compound & symmetry & case & measured & functional & result \\
\hline
C$_{4}$H$_{5}$N$_{2}$O$_{3}$P & P2$_{1}$/c & under 2 GPa pressure & - & AK13 & conduction-band effective mass 3.96 m_e \\
post-perovskite MgGeO3 & Cmcm & +2% biaxial strain in the (100) plane & unstrained MgGeO3 (C2/c): volume = 10.88 Å³/atom (293 K, diffraction) & rigid-ion Morse (force field) & atomic volume 10 Å3/atom \\
CsSnH & P2$_{1}$/m & - & - & r²SCAN & atomic volume 34 Å3/atom \\
Zr4Si2CN & P-3m1 & - & - & r²SCAN+D3(BJ)-ATM & ΔE$_{f}$ -1.1 eV per atom \\
ordered Ga$_{0.6}$Al$_{0.4}$P$_{0.8}$As$_{0.2}$ & R3m & biaxially strained by +1.5% in the (0001) plane & - & TPSS & hole effective mass (harmonic mean over directions) 0.236 m_e; E$_{strain}$ 5.212 meV per atom; average in-plane stress (tensile positive) 2.576 GPa \\
Ir$_{3}$Co$_{4}$Pt & P4mm & - & - & r²SCAN & net magnetic moment μ 1.2 Bohr magnetons per atom \\
Mn$_{4}$PdPt & Amm2 & lattice fixed to that of Mn$_{4}$PdNi & - & TASK & N(E) within ~0.2 eV of E$_{F}$ 0.782 states/eV per atom; spin polarisation near the Fermi level 18.08 %; maximum atom-resolved spin moment 3.519 μ_B \\
Mo12Co3Ir & Fm-3 & - & - & PBEsol & computed bandgap 0.0 eV \\